Simulation summary

crystal & space group & case & experimental value & theory & remark & result \\
\hline
CuCrO4 & Pnma & (021) surface & - & r2SCAN+U+rVV10 & - & VBM depth below vacuum 7.97 eV \\
ZrAgIn & Pnma & - & - & r2SCAN meta-GGA & - & volume 20.5 Å3/atom \\
Cd2SbBr2 & P21 & - & - & r2SCAN meta-GGA & - & net magnetic moment μ 0.00 μB/atom \\
Cs2NaTaSe4 & Fddd & - & - & HSE06 hybrid DFT & - & calculated Eg (direct) 3.15 eV \\
Zn23Cr7HfGeN32 & Cm & - & - & r2SCAN meta-GGA & - & volume 11.4 Å3/atom \\
KBa31Ti7PN32 & P1 & - & - & r2SCANh & - & heat of formation -0.98 eV per atom \\
PbMg3Ti4O12(3 1 0) slab & Im-3 & - & - & r2SCAN meta-GGA & perhaps lowered by a distortion & surface energy σ 1.18 J m⁻² \\
Zr3WOs3 & R-3 & - & - & r2SCAN meta-GGA & - & calculated energy band gap 0.00 eV \\
LiCu2PS4 & Pmn21 & - & - & r2SCAN meta-GGA & - & heat of formation -0.50 eV per atom \\
AgGaP2S6 & P-31c & - & - & HSE06 hybrid DFT & - & calculated Eg (direct) 2.18 eV \\
TiRe4Si5 & Cmmm & - & - & r2SCAN meta-GGA & - & ρ 11.65 g/cm3; E_compound − E_competing phases -19 meV atom⁻¹; crystal binding energy relative to isolated atoms 6.36 eV per atom \\
Zn3In36CrN40 & Pm & - & - & r2SCAN meta-GGA & - & E_compound − E_competing phases 35 meV atom⁻¹ \\
LiMg2InTe4 & I-42m & start: r²SCAN & - & G₀W₀@r2SCAN & - & minimum direct G0W0 band gap (r2SCAN starting point) 3.27 eV; difference between the direct and fundamental band gaps (G0W0 from r2SCAN) 0.00 eV \\
NaCe2Y5Th2N10 & P3m1 & - & - & r2SCAN meta-GGA & the magnetic order is undecided & net magnetic moment μ 0.04 μB/atom \\
Lu2Cr3O12 & Fddd & - & - & r2SCANh & - & calculated energy band gap 3.09 eV \\
La2CuRhO6 & P21/c & - & - & r2SCANh & - & largest site-resolved magnetic moment 0.93 μ_B; net magnetization 0.19 T; energy change from FM to the most stable non-FM ordering 24 meV per magnetic atom \\
LaY(BO3)2 & Pmn21 & - & - & an estimate of Ce³⁺'s light (PBEsol ΔSCF and a learned potential's force constants) & - & estimated Stokes shift of the Ce³⁺ emission 0.21 eV; estimated PL linewidth of each Ce(III) doublet component at T = 300 K 186 meV \\
RbKAgSeCl & Cmc21 & chlorine vacancy defect & - & the study of a defect in DD-RSH-CAM (with r2SCAN+rVV10's lattice and size correction) & - & donor level below the CBM (DD-RSH-CAM) 0.30 eV; depth of the deepest anion vacancy level from the nearest band edge (DD-RSH-CAM) 0.30 eV \\
GdBi11Ge12Te36 & P3 & - & - & r2SCAN+rVV10 & - & calculated energy band gap 0.51 eV \\
ScAlTiO5 & Pnma & beryllium dopant on an aluminum site & - & derived from HSE06, and from the study of a defect (r2SCAN, against HSE06's band edges, with one trapped carrier's self-interaction removed) & - & depth of the dopant acceptor level from the nearest band edge 1.98 eV \\
K3Na5Ba4O8 & P-3m1 & - & - & r2SCAN+rVV10 & - & ρ 4.10 g/cm3; E_compound − E_competing phases 28 meV atom⁻¹; crystal binding energy relative to isolated atoms 3.90 eV per atom \\
CoGaSn & R-3m & - & - & r2SCAN meta-GGA & - & heat of formation 0.01 eV per atom \\
lanthanum tantalate & C2/c & - & LaTaO4 (Cmc21): volume 13.72 Å³/atom (diffraction) & r2SCAN meta-GGA & - & volume 13.8 Å3/atom \\
Sr2Ni2SiP & Cmc21 & (100) surface, no spin & - & r2SCAN meta-GGA & - & electron work function 1.39 eV \\
NiP & P63/mmc & - & - & r2SCAN meta-GGA & - & G 72 GPa; Young's modulus (Y) 191 GPa \\
Ca2LaNi5 & P-3m1 & - & - & r2SCAN+rVV10 & - & B0 55 GPa \\
pyrite-type platinum dibismuthide(1 1 1) slab & - & - & - & r2SCAN+rVV10 & - & surface energy σ 0.92 J m⁻² \\
Ti3Pt4Sb4 & I-42m & - & - & r2SCAN+rVV10 & - & volume 21.1 Å3/atom \\
AcRhSi3(1 0 1) slab & Cmcm & - & - & r2SCAN meta-GGA & - & surface energy σ 1.20 J m⁻² \\
Y5Sn4 & Pnma & - & - & DFT (PBEsol) & - & heat of formation -0.84 eV per atom \\
MgS & P63/mmc & (10-13) surface & - & r2SCAN meta-GGA & - & surface energy σ 0.82 J m⁻² \\
Ti6Ta3Sn4C6 & R-3m & - & - & r2SCAN meta-GGA & - & net magnetic moment μ 0.00 μB/atom \\